DFT results

With GGA-PBEsol, we obtain for CaGa2Se4 (space group P-42m) (remark: without LO-TO splitting) a highest Γ-point phonon frequency of 276 cm^-1.
With optB88-vdW, we obtain for L12 Pt3In (remark: without LO-TO splitting) a highest Γ-point phonon frequency of 175 cm^-1.
With r2SCAN meta-GGA, we obtain for tetragonal ZnInGe (space group P4/nmm) (remark: doubtful) a DOS within ~0.2 eV of EF of 0.338 states/eV per atom.
Calculations on NaCl-type CsF (+2.25% biaxial strain in the (001) plane) with r2SCAN meta-GGA yield a calculated smallest direct gap of 6.097 eV.
Calculations on cubic Ba2TiTaO6 (space group Fm-3m) with GGA-PBEsol yield a volume of 13.0 A^3/atom.
Calculations on Ti3TaGa2C2 (space group P3m1) with PET-MAD-S 1.6 (machine-learned potential) (remark: without LO-TO splitting) yield a highest Γ-point phonon frequency of 633 cm^-1.
With r2SCAN meta-GGA, we obtain for zinc-blende SiGe (space group F-43m) (+2% biaxial strain in the (110) plane, other dimensions held) an E_strain of 10.62 meV per atom and a ⟨σ∥⟩ (tension positive) of 3.947 GPa.
With HSE06+BSE, we obtain for tetragonal Cs2Li4Br5Cl (space group I-42m) (at 1.5 GPa) an index of refraction n at a wavelength of 589 nm accounting for electron-hole attraction of 1.865.
Calculations on rhombohedral MgCd4Te5 (space group R3m) with HSEsol+SOC yield a calculated smallest direct gap of 1.304 eV.
With vdW-DF-cx, we obtain for antiperovskite Co4N (remark: without LO-TO splitting) a highest Γ-point phonon frequency of 656 cm^-1.
Calculations on trigonal GaBNP (space group P3m1) (-1.2% biaxial strain in the (0001) plane) with LAK yield an electron band mass of 0.24 m_e.
Calculations on monoclinic Ca4YScS6 (space group C2/m) (on the lattice of Ca4YScSe6) with GGA-PBEsol (remark: without LO-TO splitting) yield a highest Γ-point phonon frequency of 245 cm^-1.
With BLYP, we obtain for rhombohedral Li2B (space group R-3m) (on the lattice of Mg2B) a DOS within ~0.2 eV of EF of 0.285 states/eV per atom.
Calculations on orthorhombic Al3PAs2 (space group Pmm2) with SCAN0 yield a calculated smallest direct gap of 2.930 eV.
With r2SCAN meta-GGA, we obtain for Y2CN2O2 (space group P-3m1) (+4.5% shear strain between [11-20] and [1-100]) a calculated smallest direct gap of 4.336 eV.
Calculations on monoclinic BaCaN4 (space group C2) (-2% biaxial strain in the (001) plane) with r2SCAN meta-GGA yield a volume of 15.2 A^3/atom.
With HSE06 hybrid DFT, we obtain for tetragonal BaMg4Ge2Si (space group P4/mmm) an elastic tensor component C44 of 46.89 GPa, a VRH Poisson's ratio of 0.167, a polycrystalline longitudinal elastic wave velocity vl of 5.547 km/s, an isotropic aggregate VS of 3.506 km/s and a Debye temperature from elastic constants of 402.3 K.
Measurements on ZrO2 (tetragonal, P42/nmc) at ambient pressure find a highest zone-centre phonon of 648 cm⁻¹ (powder, Raman spectroscopy). Calculations on tetragonal ZrO2 (space group P4_2/nmc) (at 5 GPa) with r2SCAN meta-GGA (remark: without LO-TO splitting) yield a highest Γ-point phonon frequency of 672 cm^-1.
With vdW-DF-cx, we obtain for rhombohedral ScAlN2 (space group R-3m) (at 10 GPa) a volume of 9.5 A^3/atom.
In the lab, unstrained BN (cubic (zincblende), F-43m) shows a refractive index of 2.117 (at 589 nm, 300 K). With HSE06+BSE, we obtain for c-BN (+0.5% biaxial strain in the (111) plane) an index of refraction n at a wavelength of 589 nm accounting for electron-hole attraction of 2.253.
With MACE-MPA-0+D3(BJ) (machine-learned potential), we obtain for orthorhombic Li4CuNCl2 (space group Immm) a bulk modulus B0 of 39 GPa.
With r2SCAN meta-GGA, we obtain for tetragonal Au5InSb (space group P4/mmm) a DOS within ~0.2 eV of EF of 0.313 states/eV per atom.
Calculations on orthorhombic Mo2SiGe (space group Amm2) with GGA-PBEsol (remark: doubtful) yield a mean carrier speed at the Fermi energy of 3.407 10⁵ m/s.
Calculations on tetragonal Al2TeSe4 (space group I4/m) (+2% biaxial strain in the (001) plane, other dimensions held) with TASK yield a calculated smallest direct gap of 2.482 eV.
Calculations on rhombohedral SrBi2O4 (space group R-3m) (+4.5% uniaxial strain along [11-20]) with r²SCAN+D3(BJ) (remark: doubtful: this method may have relaxed the cell to another structure than the given one) yield a calculated energy band gap of 2.64 eV.
With r2SCAN meta-GGA, we obtain for tetragonal GaAl2P3 (space group I-4m2) (at 1 GPa) a lattice parameter a of 3.852 Å, a c-axis lattice parameter of 16.32 Å, a mass density of 2.970 g/cm³, a mean nearest-neighbor separation of 2.357 Å, a shortest P–X distance (X in the first shell) of 2.356 Å and a longest P bond length in the first coordination shell of 2.360 Å.
With PBEsol+DMFT, we obtain for tetragonal Hf3VC4 (space group I4/mmm) (on the lattice of Hf3TaC4) a calculated energy band gap of 0.00 eV.
Calculations on cubic CaYAuAg (space group F-43m) with rev-vdW-DF2 yield a volume of 23.2 A^3/atom.
With PBEsol+SOC, we obtain for V4SiTe8 (space group F-43m) a magnetic moment of 0.31 μ_B/atom.
With PET-OMAD-S (machine-learned potential), we obtain for CsPOBrCl3 (space group P1) a volume of 29.0 A^3/atom.
With r2SCAN meta-GGA, we obtain for monoclinic InGaAlVAs4 (space group Pm) (+2.4% uniaxial strain along [100]) a lattice parameter a of 7.197 Å, a b of 4.075 Å, a c-axis lattice parameter of 7.136 Å, a mass density of 4.738 g/cm³, a mean nearest-neighbor separation of 2.489 Å and a shortest As–X distance (X in the first shell) of 2.447 Å.
Calculations on Zr2Cu3Ga (space group R-3m) with PET-OMat-S (machine-learned potential) yield a lowest q = 0 optical phonon frequency ν_opt (minus sign if imaginary) of 100.8 cm^-1.